Calculated properties

orthorhombic molybdenum diphosphide [Cmc2₁, orthorhombic], (100) in-plane biaxial strain of -2% / r²SCAN / lattice constant a: 3.206 Å / lattice constant b: 10.97 Å / lattice constant c: 4.900 Å / density: 6.084 g/cm³ / mean distance to the nearest neighbour: 2.243 Å / shortest distance from Mo to its first shell of neighbours: 2.459 Å [observed: MoP2 (Cmc21): a = 3.145, b = 11.184, c = 4.984 Å (X-ray powder diffraction, on the paper's own axes)]
tetragonal HgAg₂GeTe₄ [I4̄, tetragonal] / r²SCAN / lattice constant a: 6.421 Å / lattice constant c: 12.54 Å / density: 6.416 g/cm³ / mean distance to the nearest neighbour: 2.694 Å